Simulation summary

Formula; Symmetry; System; Method; Atomic volume [A^3/atom]; expt.
Mg4ZnS5; R3m; -; GGA-PBEsol; 21.9; -
AlBNP; P3m1; -3% uniaxial strain along [1-100]; SCAN; 11.2; -
Ti3Cu2; I4/mmm; -; LDA; 13.8; -
gallium monoxide; Imm2; +0.5% uniaxial strain along [010]; MACE-MPA-0 (machine-learned potential); 15.9; -
Ba2TiSnO6; Fm-3m; -; HISS; 13.1; -
Ca2MgTe3; Cmcm; -; PET-OMAD-S (machine-learned potential); 36.0; -
EuAgSeF; P4/nmm; -; PET-OMat-S (machine-learned potential); 20.1; volume 19.89 Å³/atom (293 K, diffraction)
magnesium cyanamide; R-3m; -1% uniaxial strain along [0001]; GGA-PBEsol; 10.8; -
Cs2HgGeSe4; I-42m; -3.6% uniaxial strain along [110]; LDA; 29.5; -
Cs3TlF4; R3m; -; LDA; 24.1; -
K6Au2IBr3; C2; -; PET-MAD-S 1.6+D3(BJ) (machine-learned potential); 36.4; -
TlLaSTe; R3m; -; WC; 32.1; -
Be2GeSiP4; I-4; -; HSE; 17.0; -
In2GaAlAsSb3; Cm; -; r²SCAN; 30.3; -
Li2TlAsI6; R-3; +1% uniaxial strain along [0001]; MACE-MPA-0 (machine-learned potential); 39.9; -
MgGa; P-6m2; -; r²SCAN; 19.3; MgGa (I41/a): volume 19.16 Å³/atom (diffraction)
K3InBr4; I4/mmm; +2.4% biaxial strain in the (001) plane; r²SCAN; 37.7; -
CuGaI4; I-4; at 2 GPa; CHGNet 0.3.0+D3(BJ) (machine-learned potential); 31.3; CuGaI4 (I-4) at ambient pressure: volume 35.91 Å³/atom (diffraction)
BaAu2GaGe; I-4m2; -2.25% biaxial strain in the (110) plane; mBEEF; 22.4; -
Mg4IrCu; I422; at 5 GPa; HSE; 17.1; -
Ba3SrAg4Se6; Cm; -; r²SCAN; 27.9; -
Zr2O; P4_2/mnm; -; r²SCAN; 16.0; -
HfNbSn; I4/mmm; -; PET-MAD-S 1.6 (machine-learned potential); 20.9; -
germylrubidium; P2_1/m; -; HSE; 19.5; -
YVS4; P-1; -; PET-OMat-S+D3(BJ) (machine-learned potential); 23.2; -
Cd4SSe3; P-43m; -; Stillinger-Weber (force field); 26.9; -
BaPtAu4; Cmmm; -; GGA-PBEsol; 20.8; -
TiSn; P63/mmc; -; vdW-DF-C09; 21.9; -
AuGeP2; I-42d; -; vdW-DF3-opt2; 21.0; -
Sn3SiGe4; R3m; -; optB88-vdW; 28.5; -
CsAgHgSe2; I-4m2; -; HSE03+SOC; 29.8; -
VMoN; Imma; -; GGA-PBEsol; 11.0; -